DFT results

- orthorhombic NbWSe4 (niobium tungsten selenide) in No. 59, atomically thin sheet, 2 layers: DFT (PBE) E_vac − E_F 5.4 eV
- ordered Ta0.25Nb0.75Ru, (010) surface slab, about 12 Å thick (on the ordered crystal's own axes), with V for the outermost Nb: rev-vdW-DF2 E_vac − E_F 4.9 eV
- GeBiSbTe4, neutral germanium monovacancy (V_{Ge}) in a sheet, 28-atom cell: DFT (PBE) (remark: doubtful) E_vac − E_F 4.6 eV
- rhombohedral C in No. 166, atomically thin sheet, 3 layers: DFT-LDA E_vac − E_F 4.7 eV; vs measured: C (graphene monolayer, P63/mmc): work function 4.4 eV (monolayer, UPS)
- HfTa2Si6 (hafnium tantalum silicide), (001) surface slab, about 13 Å thick ({0001} on the underlying hexagonal axes): DFT (PBEsol) E_vac − E_F 4.2 eV
- (110)-oriented beta-CoAl surface, 10.0 Å film: DFT-LDA E_vac − E_F 5.1 eV
- (110)-oriented tetragonal intermetallic RuAl2 surface in No. 139, 13.3 Å film: HSE06 hybrid DFT E_vac − E_F 4.6 eV
- ThSi2-type BaGe2 in I41/amd, (110) surface, 8.3 Å film: PW91 E_vac − E_F 3.2 eV
- (110)-oriented orthorhombic intermetallic LaTh3Zn2 surface in No. 42, 7.3 Å film: r2SCAN+SOC E_vac − E_F 3.1 eV
- intermetallic AuCuSn2, (10-10) surface slab, about 8 Å thick: PBE+D3 E_vac − E_F 4.2 eV
- (110)-oriented monoclinic intermetallic CoPtNiAl3 surface in No. 12, 4.9 Å film: DFT (PBE) E_vac − E_F 4.6 eV
- monoclinic GeSSe in No. 11, atomically thin sheet, 3 layers: vdW-DF-cx E_vac − E_F 5.7 eV
- ZrTi2N3 in Immm, (001) surface, 18.4 Å film: DFT-LDA E_vac − E_F 3.7 eV
- (11-20)-oriented rhombohedral Hf2Ti2CN3 surface in No. 166, 4.7 Å film: r2SCAN meta-GGA E_vac − E_F 3.4 eV
- trigonal Co2NiSi6 (cobalt nickel silicide) in No. 164, (11-20) facet, 7.5 Å film: DFT (PBEsol) E_vac − E_F 5.1 eV
- TiO in P-62m, (10-10) surface, 15.6 Å film: DFT (PBE) E_vac − E_F 3.1 eV; vs measured: TiO (phase not stated): work function 4.7 eV (photoemission spectroscopy)
- TaMo, (010) film, about 9 Å thick ({110} on the underlying cubic axes), with Ti for the outermost Ta: DFT (PBE) E_vac − E_F 4.4 eV
- (110)-oriented tetragonal intermetallic FeRu surface in No. 123, 5.4 Å film: DFT (PBE) (remark: doubtful) E_vac − E_F 4.6 eV
- WMo2C3 in P-6m2, (11-20) surface, 5.8 Å film: r2SCAN meta-GGA E_vac − E_F 4.4 eV
- (001)-oriented orthorhombic intermetallic NiFe surface in No. 66, 6.2 Å film: DFT (PBE) E_vac − E_F 4.2 eV
- GaSe (gallium selenide), mercury dopant on a gallium site (Hg_{Ga}) in a sheet, under -1% of biaxial strain in its plane, 25% Hg: PBE+D3(BJ) (remark: doubtful) E_vac − E_F 5.9 eV
- (100)-oriented orthorhombic ordered Zr0.5Ti0.5Si surface in No. 31, 7.4 Å film: rev-vdW-DF2 E_vac − E_F 4.0 eV
- (001)-oriented cubic NbC surface, 6.7 Å film: DFT (PBEsol) E_vac − E_F 3.5 eV; vs measured: NbC (Fm-3m): work function 3.8 eV
- Pb2SeTe in R-3m, (11-20) surface, 6.7 Å film: r2SCAN meta-GGA E_vac − E_F 4.4 eV